First-principles data

Calculations on ThCoGe in Cmcm with DFT-r2SCAN yield a volume of 19.9 Å³/atom.

Calculations on tetragonal Sr2LaPt in No. 129 with DFT-r2SCAN yield a volume of 41.5 Å³/atom.

With DFT-r2SCAN, we obtain for SrY4Au5 in P4/mmm a volume of 23.9 Å³/atom.

With DFT-r2SCAN, we obtain for hexagonal LaNi6Ge4 in No. 187 a volume of 14.0 Å³/atom.

With r²SCAN+rVV10, we obtain for Ba7Bi3N2 in Cmmm a volume of 34.4 Å³/atom.

With DFT-r2SCAN, we obtain for monoclinic Ca2Rh2Al in No. 15 a volume of 20.7 Å³/atom.

Calculations on Hf3Pd4Ge2Si2 in Immm with DFT-r2SCAN yield a volume of 16.3 Å³/atom.

Calculations on Hf3Pd4Sb4 in I-42m with DFT-r2SCAN yield a volume of 22.6 Å³/atom.

Calculations on rhombohedral BaPd6Al12 in No. 166 with DFT-r2SCAN yield a volume of 17.4 Å³/atom.

With DFT-r2SCAN, we obtain for tetragonal K2CaThF8 in No. 119 a volume of 16.0 Å³/atom.

Calculations on trigonal RbW2MoO8 in No. 164 with r²SCAN+U yield a volume of 18.5 Å³/atom.

With r²SCAN+rVV10, we obtain for orthorhombic C6H6CuN5 in No. 59 a volume of 11.5 Å³/atom. In experiments on C6H6CuN5 (Pmmn), the volume is 12.19 Å³/atom (100 K, diffraction).

With DFT-r2SCAN, we obtain for cubic La4Os6O19 in No. 197 a volume of 12.8 Å³/atom. In experiments on La4Os6O19 (I23), the volume is 12.78 Å³/atom (diffraction).

With r²SCAN+rVV10, we obtain for monoclinic RhNb5Te12 in No. 12 a volume of 27.2 Å³/atom.

Calculations on triclinic C7H10AgClN2O4 in No. 2 with r²SCAN+rVV10 yield a volume of 9.5 Å³/atom.

With DFT-r2SCAN, we obtain for triclinic Ag7NbS6 in No. 1 a volume of 21.2 Å³/atom. When Ag7NbS6 (Pc) is measured, the volume is 20.50 Å³/atom (diffraction).